Calculated properties

Formula  Symmetry  System  Method  Remark  Computed band gap [eV]  experiment
VZr3N4  Pmm2, #25  -  r²SCAN+D3(BJ)-ATM  -  0.00  -
TaZnAl2  P4/mmm  -  WC  -  0.00  -
Bi2O2Se  I4/mmm  +1% biaxial strain in the (100) plane  HSE06  -  1.04  -
MgSr5S6  C2/m, #12  +2.4% uniaxial strain along [010]  DD-r²SCANH  -  4.29  -
AuRbS  Cmcm, #63  -  LDA  -  1.69  -
Ga2In2BAs5  I-4m2, #119  +4.5% uniaxial strain along [110], other dimensions held  HSE06  -  0.27  -
AlB4P5  R3m, #160  -  HSE06  doubtful  0.36  -
Pd2LaMgLi  I-4m2, #119  +1.6% uniaxial strain along [100]  r²SCAN+SOC  -  0.00  -
rhombohedral Sb2Te3  -  +0.8% uniaxial strain along [1-100]  LDA  -  0.00  unstrained Sb2Te3 (tetradymite, R-3m): band gap 0.3 eV (298 K)
Lu3LaO6  R3, #146  -  PBEsol  -  3.90  -
HfTiCu  P4/mmm  -  HSE06  -  0.00  -
Ga2BP3  I-4m2, #119  -  LDA  -  0.46  -
CuTi2Ge  P4/mmm, #123  +1% biaxial strain in the (001) plane, other dimensions held  HSE06  -  0.00  -
Rb2PdS2  Immm  on the lattice of K2PdS2  r²SCAN+D3(BJ)  -  1.37  -
chalcopyrite ZnGeSb2  -  -3% biaxial strain in the (001) plane  HSE06  -  0.53  -
SrTe  P6_3/mmc, #194  +2.4% uniaxial strain along [11-20], other dimensions held  revPBE0  -  3.32  unstrained SrTe (Fm-3m): smallest direct gap 3.6 eV (optical spectroscopy)
ZnAl2SnN4  I-4  on the lattice of ZnGa2SnN4  HSE06  -  2.77  -
In3PSb2  P3m1, #156  -  HSE06  -  0.00  -
AlCd2NaS4  I-42m, #121  on the lattice of NaMg2AlS4  r²SCAN  -  2.69  -
ScFrSe2  R-3m, #166  on the lattice of FrLuSe2  HISS  -  2.73  -
LiNbO3-type ZnGeO3  -  -1% uniaxial strain along [11-20]  r²SCAN  -  2.47  -
Sb2AsS2  C2/m, #12  at 3 GPa  rVV10  -  0.00  -
Ga2BSb3  Imm2, #44  -  r²SCAN  -  0.20  -
Hf2ZrTiS4Se4  P1  -  HSE06+D3(BJ)  -  0.75  -
Sn2CaSrTeS3  Pm, #6  -  LC-ωPBE  -  5.54  -
Ni4Mg2AsP3  Amm2, #38  -  v2-sregTM  -  0.00  -
LuYLi6P4  C2/m, #12  on the lattice of Li6YLuAs4  PBEsol  -  0.26  -
GaIn4PAs4  Imm2, #44  -0.8% uniaxial strain along [010]  PBEsol  -  0.00  -
Ru2YLaSi2  P4mm, #99  -  optB86b-vdW  -  0.00  -
L10 PtCo  P4/mmm, #123  +2% uniaxial strain along [001]  LDA+SOC  -  0.00  unstrained PtCo (phase not stated): band gap 0 eV (metallic, no gap)
BeCdSe2  I-42d  -  DD-RSH-CAM  -  3.21  -
Mg4Cd2SOTe4  C2, #5  -  HSE06  -  1.80  -